Calculated properties

Crystal & Symmetry & System & Functional & Result & lab value \\
\hline
B$_4$AlSb$_3$As$_2$ & Imm2, no. 44 & - & PBEsol & DOS near E$_F$ (about ±0.2 eV) 0.087 states/eV per atom & - \\
BaCaMg$_2$ & P4/mmm, no. 123 & - & PBEsol & D$_{calc}$ 2.724 g/cm³; ⟨d$_{NN}$⟩ 3.552 Å; cell length a 5.891 Å; cell length c 3.971 Å; average nearest-neighbor distance at the 8-coordinate Ca site 3.552 Å & - \\
Ca$_2$InSbO$_6$ & C2/m, no. 12 & +1.6% biaxial strain in the (100) plane, other dimensions held & HSE06 & calculated E$_g$ 3.58 eV & unstrained Ca2InSbO6 (P21/c): band gap = 4.5 eV (powder, diffuse reflectance) \\
BaFeO$_3$ & Pm-3m, no. 221 & -2.25% biaxial strain in the (001) plane & PBEsol & average volume per atom 11.4 Å³ per atom & unstrained BaFeO3 (R3m): volume = 13.08 Å³/atom (293 K, diffraction) \\
MnP-type WP & Pnma & +2% uniaxial strain along [100], other dimensions held & HSE06 & DOS near E$_F$ (about ±0.2 eV) 0.296 states/eV per atom & - \\
Ru2Ni2Co & Immm & - & r2SCAN & lowest zone-centre optic mode frequency (negative when imaginary) 115.9 1/cm & - \\
BaSrPdAg & F-43m, no. 216 & - & PBEsol & formation enthalpy -0.33 eV per atom & - \\
SnLaSbO6 & P312, #149 & - & TASK & calculated minimum direct band gap 5.125 eV & - \\